Computed values

crystal	symmetry	system	measured	theory	remark	result
Nb2WMoSe8	Imm2	+1% biaxial strain in the (010) plane	-	DFT (LDA)	doubtful	density of states N(E) averaged over approximately E<sub>F</sub> ± 0.4 eV 0.395 states/eV per atom
beta-indium monoselenide	-	+1.6% biaxial strain in the (0001) plane, other dimensions held	-	r2SCAN+D4	-	elastic strain energy 4.204 meV/atom; mean in-plane stress σ<sub>∥</sub> (positive = tensile) 1.359 GPa
Lu4AlNbO10	Cc	-	-	DFT-PBE	doubtful	conduction-band effective mass 0.71 m₀
monoclinic Ga<sub>3</sub>AlB<sub>2</sub>P<sub>6</sub>	Cm	-	-	HSE06@PBE	-	computed energy band gap 1.6 eV
antiperovskite Na<sub>3</sub>OI	-	-	-	PBE+D3	-	conduction-band effective mass 0.27 m₀
rhombohedral TiW<sub>2</sub>B<sub>6</sub>	R-3m	-	-	DFT-r2SCAN	doubtful: it includes the strain energy of another functional's geometry	formation energy -0.5 eV/atom
monoclinic La<sub>4</sub>O<sub>4</sub>SSe	P2/m	+1.2% biaxial strain in the (001) plane	-	SevenNet-0 (machine-learned potential)	-	volume 21 Å3/atom
Pb2ZrSnO6	P4/mmm	-	-	HSE06@PBE	-	computed energy band gap 3.6 eV
C40 tantalum disilicide	-	-	bulk modulus = 192.5 GPa (295 K, resonant ultrasound spectroscopy)	DFT-PBEsol	-	K<sub>0</sub> 197 GPa
tetragonal Ni<sub>3</sub>Fe	I4/mmm	-	-	DFT-PBEsol	doubtful	mean Fermi velocity ⟨v<sub>F</sub>⟩ 2.404 10⁵ m/s
Ge3SiO8	P2/m	-	-	PW91	-	conduction-band effective mass 0.26 m₀
cubic cesium platinum iodide	Fm-3m	+0.8% biaxial strain in the (111) plane	-	DFT-r2SCAN	-	conduction-band effective mass 0.42 m₀